First-principles data

PBE gives ordered AlAs0.5Sb0.5 (P-4m2, tetragonal) a lowest Γ-point phonon frequency excluding acoustic modes (imaginary reported as negative) of 78.41 cm-1.
PBEsol gives ZrMoN2 (P-3m1, trigonal) a cell parameter a of 2.936 angstrom, a c-axis lattice parameter of 5.808 angstrom, a ρ of 8.244 g/cc, a ⟨dNN⟩ of 2.206 angstrom, a minimum first-shell distance around Mo of 2.179 angstrom and a longest Mo–neighbour distance in the first coordination sphere of 2.179 angstrom.
WC gives Ba2SrTi3O9 (P3m1) an average electron effective mass of 1.25 mₑ.
PBEsol predicts that AgSbS2 (R3m) has a calculated energy band gap of 0.37 eV. Experimentally, AgSbS2 (phase not stated) has a band gap of 1.72 eV.
LDA predicts that cubic Ca2Sn (Fm-3m) has a bulk modulus K of 35 GPa.
HSEsol gives DyPtBi (F-43m) a calculated energy band gap of 0.00 eV.
LDA gives a sheet of GeBiSbTe4 (remark: doubtful) an IP of 5.38 eV.
r2SCAN gives L12 YAl3 (Pm-3m) a bulk modulus K of 81 GPa.
PBE predicts that MnAu2 (I4/mmm, tetragonal) has a mean density of states in a window of roughly ±0.2 eV centred on EF of 0.328 states/eV per atom, an average Fermi velocity of 7.977 10⁵ m/s, a spin polarisation of the electronic states near the Fermi level of -4.16 % and a largest on-site spin moment of 3.799 Bohr magnetons. Measurements on MnAu2 (I4/mmm) find an ordered moment of 3.5 μB (for Mn).
LDA predicts that CuCo2AlO4 (C2/m, monoclinic) (at 3 GPa) has a cell volume per atom of 9.5 Å^3/atom.
CHGNet 0.3.0 (machine-learned potential) predicts that CSi7 (R3) (remark: without LO-TO splitting) has a highest-frequency Γ mode without LO–TO splitting of 702 cm-1.
PBEsol predicts that WMnB8 (P2/m) (on the lattice of CrMnB8) has a ⟨dNN⟩ of 1.770 angstrom and a ⟨dNN⟩ (W site, 12-fold coordination) of 2.197 angstrom.
PBE gives TiCo (P-6m2, hexagonal) a cell volume per atom of 13.6 Å^3/atom.
PBEsol predicts that a 2D sheet of MgH2O2 has an E_vac − E_CBM of 1.13 eV.
PET-OMat-S (machine-learned potential) predicts that InGaAl4N6 (P3m1, trigonal) (+0.75% biaxial strain parallel to (0001)) has a strain energy of 1.565 meV per atom and an average in-plane normal stress (+ tensile, − compressive) of 2.820 GPa.
non-SCC DFTB (tight binding) predicts that orthorhombic tridymite (silicon dioxide) (C222_1, orthorhombic) has a cell volume per atom of 13.9 Å^3/atom. In experiments on it, the volume is 15.08 Å³/atom (diffraction).
GFN1-xTB (tight binding) gives ordered W0.75Mo0.25S2 (Imm2, orthorhombic) (-2% uniaxial deformation along [100]) a directionally averaged hole effective mass (harmonic mean) of 1.044 mₑ.
PET-OMat-S (machine-learned potential) gives TiFeCoPt (P4mm, tetragonal) (+3% uniaxial deformation along [110]) a cell volume per atom of 13.8 Å^3/atom.
LDA predicts that ordered Cd0.5Zn0.5O (P-4m2, tetragonal) (+1.5% shear, axes [110] and [001]) has a calculated energy band gap of 0.00 eV.
LDA gives ruthenium oxide (Pa-3, cubic) a ν (Hill average) of 0.283, a longitudinal sound speed in the polycrystalline material of 8.374 km/s, a transverse elastic wave velocity in the polycrystal of 4.607 km/s and a Debye temperature from elastic constants of 732.4 K. Measurements on RuO2 (P42/mnm) find a Debye temperature of 587 K (single crystal, calorimetric, T^3 term of specific heat).
PET-OMat-S (machine-learned potential) predicts that Ru2Co2Cu3Al7 (P4mm, tetragonal) has a cell volume per atom of 12.9 Å^3/atom.
HSE06@PBE predicts that MgCdZn4O6 (P3m1, trigonal) has a calculated smallest direct gap of 1.737 eV.
PBE gives ordered Ta2.5Nb0.5Sb (P-4m2, tetragonal) (+2% biaxial strain parallel to (001)) a cell volume per atom of 19.1 Å^3/atom.
SevenNet-0 (machine-learned potential) predicts that K2TaSbO6 (Fm-3m, cubic) (remark: without LO-TO splitting) has a highest-frequency Γ mode without LO–TO splitting of 809 cm-1.